columbite-type MgV2O6 (Pbcn), holes / HSE06 with spin–orbit coupling / Seebeck coefficient at 900 K (doping 1e+18 per cm³) 790 μV/K / Seebeck coefficient at 900 K (doping 1e+19 per cm³) 591 μV/K / Seebeck coefficient at 900 K (doping 1e+20 per cm³) 394 μV/K / Seebeck coefficient at 900 K (doping 1e+21 per cm³) 202 μV/K
As₇Ga₈N (F4̄3m, No. 216), N 1s level, reference: TiN, in space group 225 / DFT (r2SCAN) / binding energy from the Fermi level 397.01 eV / binding energy shift -0.16 eV / initial state part of the shift 0.23 eV / screening part of the shift -0.39 eV
BaC₂F₂O₆Pb₂ (R3̄m, No. 166) / r²SCAN+rVV10 / volume 13.6 Å³/atom; vs measured: volume = 14.03 Å³/atom (293 K, diffraction)
Ga₂O₅Zn₂ (R3m, No. 160) / DFT (r2SCAN) (remark: signs depend on the cell's orientation) / Pockels coefficient (r33) 0.17 pm/V / Pockels coefficient (r22) 0.09 pm/V / Pockels coefficient (r13) -0.04 pm/V / Pockels coefficient (r51) -0.01 pm/V
Fe₂Nd₂O₃Se₂ (I4/mmm, No. 139), at 300 kelvin / DFT (r2SCAN) / lattice thermal conductivity 4.1 W/(m K) / isotopically pure lattice thermal conductivity 4.1 W/(m K) / lattice thermal conductivity in 100 nm grains 3.5 W/(m K) / lattice thermal diffusivity 1.9 mm²/s / isochoric heat capacity 2.18 MJ/(m³ K) / heat capacity weighted anharmonic linewidth percent of frequency 2.5
S₄Ta (C2/c, No. 15), electrons in the conduction band / r²SCAN with spin–orbit coupling (remark: The undoped crystal's own electrons and holes change the coefficient by 10 μV/K or more up to 10¹⁸ per cm³ at 600 K and up to 10¹⁹ at 900 K, and the second set's often at heavier doping and lower temperature too. Those values hang on the gap, and on giving electrons and holes the same relaxation time. r2SCAN usually makes a gap too narrow. HSE06 gives these bands a gap of 1.29 eV) / Seebeck coefficient at 600 K (doping 1e+18 per cm³) -527 μV/K / Seebeck coefficient at 600 K (doping 1e+19 per cm³) -429 μV/K / Seebeck coefficient at 600 K (doping 1e+20 per cm³) -241 μV/K / Seebeck coefficient at 600 K (doping 1e+21 per cm³) -91 μV/K
ε-indium(II) selenide (P6̄m2, No. 187) / HSE06 with spin–orbit coupling / undoped Seebeck coefficient with scattering by density of states (600 K) -917 μV/K / undoped Seebeck coefficient with scattering by density of states (900 K) -624 μV/K
magnesium imide (P6/m, No. 175) / DFT (r2SCAN) (remark: without LO-TO splitting) / top optical phonon 3462 cm-1